DFT results

r²SCAN run on tetragonal Co3 Si5 V1 (space group I4̄m2), nickel incorporated on the cobalt sublattice (Ni_Co) (next to 8 Si), 1 out of 12 finished: near-Fermi-level density of states (DOS, window half-width ≈ 0.4 eV) = 0.312 states/eV per atom
r²SCAN run on orthorhombic La1 Pt1 (space group Cmcm), neutral lanthanum on the platinum site (La_Pt), 24-atom supercell finished: near-Fermi-level density of states (DOS, window half-width ≈ 0.4 eV) = 0.728 states/eV per atom
HSE06 run on rhombohedral Au1 In3 S8 Sn2 (space group R3m), neutral sulfur vacancy defect (Vac_S) (next to 3 In and 1 Sn), 28-atom supercell finished: near-Fermi-level density of states (DOS, window half-width ≈ 0.4 eV) = 0.068 states/eV per atom
r²SCAN run on AlIn7P2Sb6 (space group Pm) finished: near-Fermi-level density of states (DOS, window half-width ≈ 0.4 eV) = 0.056 states/eV per atom, ΔE_mix vs. R3m Al₄PSb₃ and R3m In₄PSb₃ = 17.38 meV per atom
LDA run on tetragonal Mo5 Ti2 V1 (space group I4/mmm), neutral titanium on the molybdenum site (Ti_Mo) (next to 8 Mo), 32-atom supercell finished: near-Fermi-level density of states (DOS, window half-width ≈ 0.4 eV) = 1.129 states/eV per atom
MS1 run on orthorhombic Fe3 O3 Se2 Sr2 (space group Pbam) finished: near-Fermi-level density of states (DOS, window half-width ≈ 0.4 eV) = 0.218 states/eV per atom, near-EF spin polarization = -20.09 %, highest spin moment of any atom = 3.474 μB; vs experiment: ordered moment = 3.47 μB (for Fe, 2 K, neutron powder diffraction)
r²SCAN run on tetragonal Ca3 Cu1 N2 O1 (space group P4/mmm) finished: near-Fermi-level density of states (DOS, window half-width ≈ 0.4 eV) = 0.447 states/eV per atom
vdW-DF-cx run on triclinic Al5 Ni3 Pt1 Ti1 (space group P1), neutral nickel vacancy defect (Vac_Ni) (next to 8 Al, 2 Ni and 2 Pt), 30-atom supercell finished: near-Fermi-level density of states (DOS, window half-width ≈ 0.4 eV) = 0.494 states/eV per atom
PBEsol run on hexagonal Ba1 Ga1 (space group P6₃/mmc), neutral gallium vacancy defect (Vac_Ga), 24-atom supercell (remark: doubtful) finished: near-Fermi-level density of states (DOS, window half-width ≈ 0.4 eV) = 0.856 states/eV per atom
PBEsol run on L10 AuCu, germanium incorporated on the gold sublattice (Ge_Au), 12.5% Ge doping finished: near-Fermi-level density of states (DOS, window half-width ≈ 0.4 eV) = 0.317 states/eV per atom
LAK run on α-Ta finished: near-Fermi-level density of states (DOS, window half-width ≈ 0.4 eV) = 1.283 states/eV per atom
HSE06 run on tetragonal Ca1 In1 N1 (space group P4/nmm), neutral nitrogen vacancy defect (Vac_N), 24-atom supercell finished: near-Fermi-level density of states (DOS, window half-width ≈ 0.4 eV) = 0.103 states/eV per atom